Calculated properties

compound & symmetry & case & theory & remark & highest Γ-point phonon frequency [cm-1] & observed \\
\hline
Pb$_{2}$MgS$_{2}$Se & P$\bar{3}$m1, no. 164 & - & DFT-PBEsol & without LO-TO splitting & 245 & - \\
CdHgBr$_{4}$ & P$\bar{4}$m2, no. 115 & biaxial ε$_{∥}$ = +2%, (001) plane & PBE+D3(BJ) & without LO-TO splitting & 181 & - \\
MgZnO$_{2}$ & P3m1, no. 156 & (0001) plane strained biaxially by +2%, remaining dimensions unchanged & rigid-ion Morse (force field) & without LO-TO splitting & 605 & - \\
Nb2WCrN4 & Amm2 & - & PET-OMat-S (machine-learned potential) & without LO-TO splitting & 649 & - \\
Ge$_{3}$Si & P$\bar{4}$m2, no. 115 & +1% [001] uniaxial strain & GFN1-xTB (tight binding) & without LO-TO splitting & 316 & - \\
InGaAlAs3 & P3m1 & - & SevenNet-l3i5 (machine-learned potential) & without LO-TO splitting & 317 & - \\
IrNi$_{3}$Si$_{4}$ & Pmc2$_{1}$, no. 26 & - & SevenNet-l3i5 (machine-learned potential) & without LO-TO splitting & 392 & - \\
Ba2Ag2CS & P-6m2 & - & revPBE+D3(BJ) & without LO-TO splitting & 244 & - \\
ZrGa2-type TiAl$_{2}$ & - & +2.4% [100] uniaxial strain & optB88-vdW & without LO-TO splitting & 335 & - \\
Zn$_{2}$SiGeN$_{4}$ & Pc, no. 7 & - & DFT-PBEsol & without LO-TO splitting & 861 & - \\
Sr$_{2}$H$_{2}$ClBr & P4mm, no. 99 & under an applied pressure of 16 GPa & PET-OMAD-S (machine-learned potential) & without LO-TO splitting & 1158 & - \\
tetragonal perovskite BaTiO$_{3}$ & - & under an applied pressure of 2.5 GPa & DFT-PBE & without LO-TO splitting & 542 & BaTiO3 (tetragonal perovskite, P4mm) at ambient pressure: highest zone-centre phonon = 520 cm⁻¹ (powder, 300 K, Raman spectroscopy) \\
Cu2O & Pn-3m & -1.5% uniaxial strain along [001] & MACE-MPA-0+D3(BJ) (machine-learned potential) & without LO-TO splitting & 636 & unstrained Cu2O (cuprite, Pn-3m): highest zone-centre phonon = 605 cm⁻¹ (single crystal, infrared reflectance with Kramers-Kronig transformation) \\
Hg8S7Se & P3m1 & - & Stillinger-Weber (force field) & without LO-TO splitting & 347 & - \\
wurtzite SiGe & - & - & DFT-PBE & without LO-TO splitting & 399 & Si0.5Ge0.5 (diamond-type random alloy, Fd-3m): highest zone-centre phonon = 490 cm⁻¹ (film, 300 K, Raman scattering) \\
GaBSb$_{2}$ & P$\bar{4}$m2, no. 115 & - & DFT-r2SCAN & without LO-TO splitting & 527 & - \\